Within HSE06@PBE, Zn6S5Se (P3m1, trigonal) is found to have a calculated band gap of 2.76 eV.

Within r2SCAN, stishovite (SiO2) (P42/mnm) is found to have a single-crystal elastic constant C33 of 766.3 GPa, a single-crystal elastic constant C44 of 257.0 GPa, a Poisson's ratio (Voigt–Reuss–Hill average) of 0.206, a speed of sound (longitudinal, polycrystalline) of 11.98 km/s, a vt (polycrystal) of 7.285 km/s and a Debye temperature from elastic constants of 1209 K. In experiments on it, the C33 is 775 GPa (stishovite, Brillouin scattering), the C44 is 252 GPa (stishovite (rutile structure), 298 K), the Poisson's ratio is 0.217 (single crystal, Hill average of measured single-crystal constants), the longitudinal speed of sound is 11.7 km/s (stishovite, 298 K, isotropic average from elastic moduli), the transverse speed of sound is 7.16 km/s (stishovite, 300 K) and the Debye temperature is 1217 K (stishovite, 298 K, from elastic constants, from room-temperature elastic moduli).

Within TPSS, MgAlSe2I (P2/m, monoclinic) (+3.6% shear, axes [001] and [010]) is found to have a strain energy per atom of 1.177 meV atom⁻¹ and a τ_shear of 0.377 GPa.

Ag2BiSn (P-6m2, hexagonal) was studied in PBE, where its density of states N(E) averaged over approximately EF ± 0.2 eV equals 0.389 states/eV per atom and its ⟨vF⟩ equals 10.26 10⁵ m/s.

4H-silicon carbide (P63mc, hexagonal) (-3.6% equibiaxial strain in (0001)) was studied in GFN1-xTB (tight binding), where its hole conductivity effective mass (directional harmonic mean) equals 1.052 mₑ, its strain energy per atom equals 47.88 meV atom⁻¹ and its avg. in-plane stress (+ = tension) equals -19.85 GPa. Measurements on unstrained SiC (4H, P63mc) find a hole mass of 1 m_e (300 K).

LiFeMn2O6 (R3) was studied in SevenNet-l3i5 (machine-learned potential), where its lowest q = 0 optical phonon frequency ν_opt (minus sign if imaginary) equals 207.5 cm-1.

Ge3Si (Pmn21) (-0.75% uniaxial strain along [001]) was studied in PBEsol, where its a equals 3.968 Å, its b lattice parameter equals 6.535 Å, its c lattice constant equals 6.803 Å, its ρ_calc equals 4.631 g/cc, its average nearest-neighbor distance equals 2.401 Å and its minimum first-shell distance around Ge equals 2.390 Å.

Within r2SCAN, TiSiO4 (P-6m2) (+3% uniaxial strain along [1-100]) is found to have a lowest q = 0 optical phonon frequency ν_opt (minus sign if imaginary) of -36.49 cm-1.

Within PBE, Ni2InSn (Pmm2, orthorhombic) is found to have an a of 4.408 Å, a b lattice parameter of 5.222 Å and a c lattice constant of 9.101 Å.

Within MS2, TiV (Pm-3m, cubic) (remark: doubtful) is found to have a density of states N(E) averaged over approximately EF ± 0.2 eV of 2.230 states/eV per atom, a ⟨vF⟩ of 3.063 10⁵ m/s and a ΔE (vs. P-6m2 phase) of -61.17 meV atom⁻¹.

Within r2SCAN, Si4Ge3C (P-43m, cubic) (-3% equibiaxial strain in (001)) is found to have a density of states at the Fermi energy of 0.034 states/eV per atom, a strain energy per atom of 21.54 meV atom⁻¹ and an avg. in-plane stress (+ = tension) of -6.638 GPa.

SnSeS (P3m1, trigonal) was studied in vdW-DF2, where its calculated lowest direct band-gap energy E_dir equals 0.282 eV.

MgAu2PbSn2 (R3m, rhombohedral) was studied in PBEsol, where its a equals 4.599 Å, its c lattice constant equals 23.84 Å, its ρ_calc equals 9.841 g/cc and its average nearest-neighbor distance equals 2.798 Å.

Zn2SnGeN4 (Pc, monoclinic) (-0.5% equibiaxial strain in (010)) was studied in PBE, where its hole conductivity effective mass (directional harmonic mean) equals 0.281 mₑ, its strain energy per atom equals 0.618 meV atom⁻¹ and its avg. in-plane stress (+ = tension) equals -1.409 GPa.

Within PBE, nickel niobate (P42/mnm, tetragonal) is found to have a magnetization M of 0.22 μ_B/atom.

CeZn5 (P6/mmm, hexagonal) (+2.4% equibiaxial strain in (11-20)) was studied in RPBE+D3, where its magnetization M equals 0.14 μ_B/atom.

BaSrZr2O6 (P4/mmm, tetragonal) (+5.4% shear, axes [100] and [001]) was studied in rigid-ion Morse (force field), where its strain energy per atom equals 10.09 meV atom⁻¹ and its τ_shear equals 4.114 GPa.

A sheet of Al2SeS was studied in HSE06 (remark: doubtful), where its conduction band minimum below the vacuum level equals 3.79 eV.

Within PET-OMat-S (machine-learned potential), Y2CN (R-3m, rhombohedral) (remark: without LO-TO splitting) is found to have a top zone-centre optical mode of 493 cm-1.

ZrWGe2Si2 (C2) (on the lattice of TiWGe2Si2) was studied in PBEsol, where its density of states N(E) averaged over approximately EF ± 0.2 eV equals 0.352 states/eV per atom.

4H-Ge (P63/mmc) (-3% biaxial strain in the (10-10) plane) was studied in Tersoff (force field), where its volume per atom equals 21.6 Å3/atom. In the lab, unstrained Ge (Fd-3m) shows a volume of 22.63 Å³/atom (diffraction).

palladium (under uniaxial strain of -0.5% in the [111] direction) was studied in PET-OMAD-S (machine-learned potential), where its strain energy per atom equals 0.189 meV atom⁻¹ and its uniaxial tensile stress (negative in compression) equals -0.867 GPa.

tin dioxide (P6222, hexagonal) (pressurized to 6 GPa) was studied in PBE, where its a equals 5.289 Å, its ρ_calc equals 4.282 g/cc, its average nearest-neighbor distance equals 1.928 Å and its mean distance between the tin site and the 4 closest atoms equals 1.928 Å. As measured, SnO2 (cassiterite, P42/mnm) at ambient pressure has a density of 6.99 g/cm³ (pure material).

V3S2 (R32, rhombohedral) was studied in PBE, where its ρ_calc equals 5.013 g/cc, its average nearest-neighbor distance equals 2.285 Å, its a equals 5.177 Å, its c lattice constant equals 9.289 Å and its mean distance between the vanadium site and the 8 closest atoms equals 2.650 Å.

Within HSE06, SnGe4Se2Te3 (I4mm) is found to have a calculated band gap of 0.57 eV.

cubic perovskite potassium tin iodide (Pm-3m, cubic) was studied in r2SCAN, where its a equals 6.217 Å, its ρ_calc equals 3.721 g/cc, its average nearest-neighbor distance equals 3.366 Å, its minimum first-shell distance around I equals 3.109 Å and its longest I bond length in the first coordination shell equals 3.109 Å.

Within PET-OMat-S (machine-learned potential), CoNiGeSi (Pm) is found to have a compression modulus of 160 GPa.

zirconium monogermanide (Cmcm, orthorhombic) was studied in PBE, where its volume per atom equals 21.7 Å3/atom.

Within rVV10, hexagonal GeSb4Te7 (P-3m1) (+1.2% biaxial strain in the (0001) plane) is found to have a lowest q = 0 optical phonon frequency ν_opt (minus sign if imaginary) of -33.81 cm-1.

WSiC2 (I-42d, tetragonal) was studied in PBEsol, where its E_form equals 0.44 eV atom⁻¹.

Within PBEsol, NbWAl6 (P4/mmm, tetragonal) is found to have a volume per atom of 15.3 Å3/atom.

Within r2SCAN, ThAl2 (P6/mmm) (+2.4% uniaxial strain along [0001]) is found to have an a of 4.377 Å, a c lattice constant of 4.291 Å, a ρ_calc of 6.670 g/cc, an average nearest-neighbor distance of 2.790 Å, a minimum first-shell distance around Al of 2.527 Å and a longest Al bond length in the first coordination shell of 2.527 Å. As measured, unstrained ThAl2 (AlB2 type, P6/mmm) has a = 4.393, c = 4.164 Å (X-ray powder diffraction). As measured, unstrained ThAl2 (P6/mmm) has a density of 6.822 g/cm³ (X-ray density).